{"formula": "potassium tetrasilicate (K2Si4O9)", "sg": "P-1, No. 2", "xc": "r²SCAN", "mean specific surface energy of the Wulff polyhedron [J/m2]": 0.31, "area fraction of the dominant facet family in the Wulff shape [%]": 58, "degree of flatness of the equilibrium particle shape": 2, "degree of elongation of the equilibrium particle shape": 3.03, "particle sphericity from the Wulff construction": 0.64, "formation energy at a particle size of 5 nm [eV/atom]": -2.775}
{"formula": "MnP-type PtGe", "sg": "Pnma", "case": "(011) surface", "xc": "RPBE", "remark": "on (011), next to Ge", "RPBE activation energy for O2* dissociation [eV]": 0.30, "DFT-RPBE transition state energy for dissociative chemisorption of O2 [eV]": -0.26, "RPBE dissociative adsorption energy of O2 (adjacent fragments) [eV]": -1.51}
{"formula": "strontium lanthanum gallate (SrLaGaO4)", "sg": "Cmcm, No. 63", "case": "(010)-oriented surface", "xc": "r²SCAN", "IP [eV]": 4.5}
{"formula": "VO(PO4)", "sg": "P4/n", "xc": "HSE06", "computed minimum vertical gap between the valence and conduction bands [eV]": 3.70}
{"formula": "Zr2O(100)", "sg": "I41/amd, No. 141", "xc": "r²SCAN", "E_vac − E_F [eV]": 3.2}
{"formula": "hafnium zirconate (HfZrO4)", "sg": "P21, No. 4", "xc": "r²SCAN", "average volume per atom [A^3/atom]": 12}
{"formula": "NbTa2AlBa3O12", "sg": "C2/m, No. 12", "xc": "HSE06", "mass per unit volume [g/cm³]": 7.08, "energy relative to competing phases [meV per atom]": 94}
{"formula": "WV2(11-20)", "sg": "P-3m1, No. 164", "xc": "r²SCAN", "E_vac − E_F [eV]": 4.6}
{"formula": "Zn2MgGe6As8", "sg": "P4332, No. 212", "xc": "r²SCAN", "ΔE_f [eV/atom]": -0.2}
{"formula": "Ta4W2Re2O23", "sg": "R32", "case": "(0001) surface", "xc": "r2SCAN+rVV10", "γ_surf [J/m2]": 0.2}
{"formula": "W2Nb7CsSi18N36", "sg": "P-6m2, No. 187", "xc": "r²SCAN", "mass per unit volume [g/cm³]": 4.10, "energy relative to competing phases [meV per atom]": 65, "cohesive energy per atom [eV/atom]": 6.13}
{"formula": "TaGaBa2O6(211)", "sg": "Fm-3m, No. 225", "xc": "r²SCAN", "γ_surf [J/m2]": 1.2}
{"formula": "VF4", "sg": "Pmna", "experiment": "VF4 (hexagonal): formation enthalpy = -1403.3 kJ/mol, or -2.9088 eV/atom (298 K)", "xc": "r2SCAN+U+rVV10", "ΔE_f [eV/atom]": -3.0}
{"formula": "BeHPO4·H2O(001)", "sg": "P1, No. 1", "xc": "r2SCAN+rVV10", "γ_surf [J/m2]": 0.7}
{"formula": "TiHf4Mg3N8", "sg": "P-4m2, No. 115", "xc": "revTPSS", "computed band gap [eV]": 0.0}
{"formula": "WVTi2(111)", "sg": "Fm-3m, No. 225", "xc": "r2SCAN+rVV10", "γ_surf [J/m2]": 2.7}
{"formula": "Ga2ZnSe2S2", "sg": "C2, No. 5", "xc": "r2SCAN+rVV10", "net spin moment [μ_B/atom]": 0.0}
{"formula": "carborundum (SiC)", "sg": "Cmc21, No. 36", "case": "(001)-oriented surface", "experiment": "SiC (phase not stated): mean surface energy = 2.8 J/m² (ceramic)", "xc": "r²SCAN", "remark": "may be polar", "γ_surf [J/m2]": 2.1}
{"formula": "Mo3InS3", "sg": "P63/m, No. 176", "xc": "r2SCAN+rVV10", "ΔE_f [eV/atom]": -0.6}
{"formula": "barium zinc oxide (BaZnO2)", "sg": "Pnma, No. 62", "experiment": "BaZnO2 (P3121): volume = 16.84 Å³/atom (diffraction)", "xc": "r²SCAN", "average volume per atom [A^3/atom]": 16}
{"formula": "PbMg(BO3)2", "sg": "R-3", "xc": "r²SCAN", "ΔE_f [eV/atom]": -2.2}
{"formula": "TaRbTeO6", "sg": "Imma, No. 74", "xc": "an optimally tuned hybrid with spin-orbit coupling", "computed band gap [eV]": 4.9}
{"formula": "lithium perchlorate (LiClO4)", "sg": "Pnma, No. 62", "xc": "r²SCAN", "rigidity modulus [GPa]": 18, "elastic modulus (E) [GPa]": 45}
{"formula": "K3Al12O4N10", "sg": "P-42m", "xc": "r²SCAN", "rigidity modulus [GPa]": 20, "elastic modulus (E) [GPa]": 47}